r2SCAN+U run on IrO6V2 (space group P4_2/mnm, No. 136) finished: E_f = -1.96 eV atom⁻¹
r2SCAN+U run on F6MnRe (space group P2/c, No. 13) finished: E_f = -2.57 eV atom⁻¹
r2SCAN+rVV10 run on GeLaO6P (space group P2_1/c, No. 14) finished: E_f = -2.71 eV atom⁻¹
r2SCAN+rVV10 run on BiSc2F3 (space group C2/m) finished: mass per unit volume = 5.76 g/cc, formation energy with respect to competing phases = 120 meV/atom, cohesive energy per atom = 5.29 eV atom⁻¹
DFT-r2SCAN run on Ba3InN4Sc (space group Pmm2, No. 25) finished: E_f = -0.82 eV atom⁻¹
DFT-r2SCAN run on MgAl2S4 (space group Pna21) finished: magnetic moment = 0.00 μ_B/atom
DD-RSH-CAM with spin-orbit coupling run on Al2Se4Zn (space group Imma, No. 74) finished: theoretical Eg = 0.45 eV; vs observed: Al2Se4Zn (I-4): band gap = 3.52 eV (13 K, optical energy gap)
DFT-r2SCAN run on Sr2OTe (space group I-42d) finished: mass per unit volume = 4.60 g/cc, cohesive energy per atom = 4.52 eV atom⁻¹
DFT-r2SCAN run on Li6O2(O2) (space group P3112) finished: E_f = -1.71 eV atom⁻¹
DFT-r2SCAN run on C15 Fe2Y finished: mass per unit volume = 6.68 g/cc, formation energy with respect to competing phases = 56 meV/atom, cohesive energy per atom = 4.44 eV atom⁻¹, DOS at the Fermi level = 1.14 per eV per atom
r2SCAN+rVV10 run on AlHLiO (space group Pm, No. 6), spin polarization neglected finished: E_f = -1.58 eV atom⁻¹
r2SCAN+rVV10 run on AlSnAsO4 (space group P-1) finished: mass per unit volume = 4.83 g/cc, formation energy with respect to competing phases = 176 meV/atom, cohesive energy per atom = 5.12 eV atom⁻¹, DOS at the Fermi level = 0.05 per eV per atom
DFT-r2SCAN run on Co3Fe3Si2 (space group R3m, No. 160) finished: mass per unit volume = 7.66 g/cc, formation energy with respect to competing phases = -2 meV/atom, cohesive energy per atom = 5.07 eV atom⁻¹, DOS at the Fermi level = 0.18 per eV per atom
DFT-r2SCAN run on C3CaPd5 (space group P-3, No. 147) finished: cell volume per atom = 14.1 Å^3/atom
DFT-r2SCAN run on AlMg3N4Sc (space group P2/m, No. 10) finished: magnetic moment = 0.00 μ_B/atom
DFT-r2SCAN run on CoCu2Sn (space group Fm-3m, No. 225) finished: theoretical Eg = 0.00 eV